Simulation summary

When half-Heusler LuNiBi in F-43m (-1% biaxial strain in the (001) plane) is calculated with DFT (PBEsol), the density is 11.91 g/cm³, the nearest-neighbor distance averaged over all atoms is 2.717 Å, the distance from lutetium to the closest atom in its first coordination shell is 2.717 Å, the longest center-to-vertex distance in the Lu coordination polyhedron is 2.717 Å and the ε$_{⊥}$ (normal to the (001) plane) is 0.541 %.
When Ba1 Bi1 Na1 O6 Zr1 in F$\bar{4}$3m, #216 (+1% biaxial strain in the (001) plane) is calculated with DFT (PBEsol), the density is 6.340 g/cm³, the nearest-neighbor distance averaged over all atoms is 2.250 Å, the distance from oxygen to the closest atom in its first coordination shell is 2.057 Å, the longest center-to-vertex distance in the O coordination polyhedron is 2.109 Å and the ε$_{⊥}$ (normal to the (001) plane) is -0.426 %.
We ran PBE+D3(BJ) on Pt1 S2 Se2 Ti1 in P3m1, #156 and found that its density is 6.436 g/cm³, its nearest-neighbor distance averaged over all atoms is 2.474 Å, its unit cell dimension a is 3.553 Å, its c-axis length is 10.97 Å and its average distance from the Ti site to its 6 nearest neighbors is 2.460 Å.
We ran DFT (PBEsol) on Ag3 Al5 Cu4 in Cmm2, #35 and found that its density is 6.645 g/cm³, its nearest-neighbor distance averaged over all atoms is 2.524 Å, its unit cell dimension a is 4.817 Å, its lattice parameter b is 8.390 Å, its c-axis length is 8.813 Å and its average Ag-site bond length (first coordination sphere) is 2.658 Å.
We ran DFT (PBE) on Al2 B1 In1 N4 in Pm, #6 and found that its density is 4.579 g/cm³, its nearest-neighbor distance averaged over all atoms is 1.764 Å, its unit cell dimension a is 5.044 Å, its lattice parameter b is 3.132 Å, its c-axis length is 5.412 Å and its β angle of the conventional unit cell is 91.54 deg.
When Mo1 Se6 Ta1 V2 in R3, #146 is calculated with DFT (PBE) (remark: doubtful), the density is 6.932 g/cm³, the nearest-neighbor distance averaged over all atoms is 2.551 Å, the unit cell dimension a is 6.337 Å, the c-axis length is 17.62 Å and the average distance from the Se site to its 4 nearest neighbors is 2.580 Å.
Experimentally, Be1 K4 P2 (R-3m) has a = 5.588, c = 25.132 Å (structure determination). When Be1 K4 P2 in R$\bar{3}$m, #166 is calculated with DFT (PBEsol), the density is 1.721 g/cm³, the nearest-neighbor distance averaged over all atoms is 2.720 Å, the unit cell dimension a is 5.513 Å, the c-axis length is 25.01 Å and the average distance from the Be site to its 2 nearest neighbors is 1.990 Å.
We ran DFT (LDA) on Nb1 O8 Ta1 V2 in Pm, #6 (spins alternating (010) planes) and found that its density is 6.622 g/cm³ and its nearest-neighbor distance averaged over all atoms is 1.931 Å.